Simulation summary

| crystal | symmetry | system | observed | method | remark | volume [Å³ per atom] |
|---|---|---|---|---|---|---|
| rhombohedral ordered Si$_{0.5}$Ge$_{0.25}$Sn$_{0.25}$ | R3m, No. 160 | - | - | WC | - | 24 |
| Se | Cmcm | - | Se (P21/c): volume = 30.13 Å³/atom (diffraction) | BLYP+D3(BJ) | doubtful: it relaxed to a cell whose proportions differ from the given one's by over 8% | 28 |
| rhombohedral SnTe$_{2}$ | R-3m, No. 166 | - | - | rVV10 | - | 33 |
| hexagonal close-packed Ti | - | under uniaxial strain of -0.5% in the [11-20] direction | unstrained Ti (P63/mmc): volume = 17.64 Å³/atom (diffraction) | DFT-LDA | - | 16 |